Sn3Pt2 (P63/mmc), B_i⁰, tin-rich, 30 atoms/cell / GGA-PBEsol / formation energy: 2.33 eV
Si6Ge5C (P1) / GGA-PBEsol / volume: 20.2 Å³/atom
EuSe (Fm-3m) / GGA-PBE / magnetic moment: 3.50 μB/atom [experiment: saturation moment per atom 3.35 μB (powder, saturation magnetization extrapolated to 0 K)]
c-BN(110) surface, 5.1 Å thick film / GGA-PBE / ionization potential: 6.46 eV
Ga2AsSb(11-20) surface (R3m), 8.3 Å thick film / GGA-PBE / electron affinity: 3.90 eV
Ta2W(010) surface (Fmmm), 4.6 Å thick film / GGA-PBEsol / density of states within about 0.2 eV of the Fermi level: 1.270 states/eV per atom
TlCsI2(10-10) surface (P-3m1), 9.0 Å thick film / GGA-PBE / electron affinity: 2.51 eV
WNbSe4 (P-6m2), Cu_i⁰, (0001) biaxial strain ε = -2.4%, 24-atom cell, relative to the pure elements / PET-OMat-S (machine-learned potential) (remark: doubtful: it includes the strain energy of another functional's geometry) / formation energy: 1.04 eV
Zr2SrBaO6 (Fm-3m) / r²SCAN / density: 5.726 g/cm³ / mean distance to the nearest neighbour: 2.263 Å / lattice constant a: 8.359 Å / mean distance from Zr to its 6 nearest neighbours: 2.090 Å
WNiBa2O6 (Fm-3m) / r²SCAN / magnetic moment: 0.20 μB/atom
Sc3AlN4 (Pm-3m) / MACE-MPA-0 (machine-learned potential) / formation energy: -1.67 eV/atom
B3As2Sb(100) surface (Imm2), 5.2 Å thick film / GGA-PBE / work function: 5.22 eV
rock-salt SnTe (Fm-3m) / GGA-PBEsol / lattice constant a: 6.286 Å / density: 6.586 g/cm³ / mean distance to the nearest neighbour: 3.143 Å / shortest distance between two atoms: 3.143 Å [experiment: a = 6.33 Å (rock-salt, 300 K), density 6.445 g/cm³ (β, cubic)]
ZnSnO3 (R32) / GGA-PBE / lattice constant a: 5.346 Å / lattice constant c: 14.42 Å / density: 6.478 g/cm³ / mean distance to the nearest neighbour: 2.056 Å / mean distance from Zn to its 3 nearest neighbours: 2.050 Å
In5P3As2 (I-4m2) / GGA-PBE (remark: doubtful: the gap is so narrow that the bands may be inverted) / hole mass (harmonic mean over directions): 0.053 m_e
BeGeAs2(11-20) surface (R3m), 7.7 Å thick film / GGA-PBEsol / ionization potential: 5.03 eV